Simulation summary

Q: What does PBEsol give for Fe<sub>2</sub>Cd<sub>2</sub>Ge<sub>2</sub>N in C2/m?
A: The volume is 15 A^3/atom.

Task: estimate the PBEsol result for ordered In<sub>0.5</sub>Ga<sub>1.5</sub>Al<sub>2</sub>NSb<sub>3</sub> in Cm.
Answer: volume 26 A^3/atom

Q: What does PBEsol give for Ni<sub>4</sub>AuSr in P-6m2?
A: The volume is 15 A^3/atom.

Q: What does PBEsol give for Au<sub>2</sub>AsPS<sub>8</sub> in P-4?
A: The volume is 21 A^3/atom.

Q: What does BLYP give for CaZrO<sub>3</sub> (calcium zirconium trioxide) in I4/mcm?
A: The volume is 14 A^3/atom.
When CaZrO3 (Pm-3m) is measured, the volume is 12.99 Å³/atom (diffraction).

Task: estimate the PBEsol result for SnAlTa<sub>4</sub> in I422.
Answer: volume 18 A^3/atom

Q: What does r2SCAN give for HfBi<sub>2</sub>CaO<sub>6</sub> in R3 (at a pressure of 8 GPa)?
A: The volume is 14 A^3/atom.

Q: What does r2SCAN give for Ti<sub>2</sub>ZrPb<sub>3</sub>O<sub>9</sub> in P4/mmm?
A: The volume is 13 A^3/atom.

Q: What does r2SCAN give for BiCoLa<sub>2</sub>Ca in Imma (ε<sub>biax</sub> = -0.5% in the (001) plane)?
A: The volume is 29 A^3/atom.

Q: What does PBEsol give for FeTiGe in P6<sub>3</sub>/mmc?
A: The volume is 13 A^3/atom.

Q: What does EAM (force field) give for Ni<sub>2</sub>Pt in P-3m1?
A: The volume is 12 A^3/atom.

Task: estimate the PET-OMAD-S (machine-learned potential) result for ordered Rb<sub>0.75</sub>K<sub>0.25</sub>InAsH in R3m.
Answer: volume 26 A^3/atom

Q: What does HSE06 give for Ni<sub>8</sub>MoV in P4/m?
A: The volume is 11 A^3/atom.

Task: estimate the PBEsol result for GaHgSe<sub>2</sub> in I4/mcm (at a pressure of 4 GPa).
Answer: volume 21 A^3/atom

Q: What does MACE-MPA-0 (machine-learned potential) give for CuSnBaSe<sub>3</sub> in P2<sub>1</sub>/m?
A: The volume is 28 A^3/atom.

Task: estimate the LDA result for RhTeBr in R3m.
Answer: volume 24 A^3/atom

Task: estimate the r2SCAN result for CuCo<sub>2</sub>Hf<sub>4</sub> in R-3m.
Answer: volume 17 A^3/atom

Q: What does r2SCAN give for MnCr<sub>2</sub> in C2/m (ε<sub>biax</sub> = +1.5% in the (010) plane)?
A: The volume is 11 A^3/atom.

Q: What does r2SCAN give for AlCu<sub>6</sub>Ti<sub>5</sub> in Immm (ε<sub>biax</sub> = -0.8% in the (010) plane)?
A: The volume is 14 A^3/atom.

Q: What does HSE06 give for Ni<sub>6</sub>Rh<sub>3</sub>V<sub>2</sub>Ta in C2/m (ε<sub>biax</sub> = +4.5% in the (100) plane)?
A: The volume is 13 A^3/atom.

Q: What does r2SCAN give for Li<sub>3</sub>SO<sub>4</sub>F in P-43m?
A: The volume is 10 A^3/atom.

Task: estimate the LDA result for HfSnS2Se2 in C2/m.
Answer: volume 23 A^3/atom

Q: What does MACE-MPA-0 (machine-learned potential) give for MoNiMn<sub>2</sub>O<sub>6</sub> in R3?
A: The volume is 11 A^3/atom.

Q: What does r2SCAN give for InLaCs<sub>2</sub>I<sub>6</sub> in P4/mmm?
A: The volume is 54 A^3/atom.